With DFT (r2SCAN), we obtain for L12 ScAl3 a mean density of states in a window of roughly ±0.2 eV centred on E_F of 0.288 states/eV per atom, an average v_F of 8.157 10⁵ m/s, an orientationally averaged unscreened plasma frequency of 5.915 eV and a product of resistivity and electron mean free path, averaged over directions of 13.23 10⁻¹⁶ Ω m².
With DFT-PBEsol, we obtain for rock salt LaSe a volume of 27 Å^3/atom. Experiment gives LaSe (Fm-3m) a volume of 27.60 Å³/atom (diffraction).
With DFT (LDA), we obtain for Co2ZrSi2 (I4/mmm) a volume of 13 Å^3/atom.
With MACE-MPA-0 (machine-learned potential), we obtain for tetragonal WCSi (#107) a volume of 12 Å^3/atom.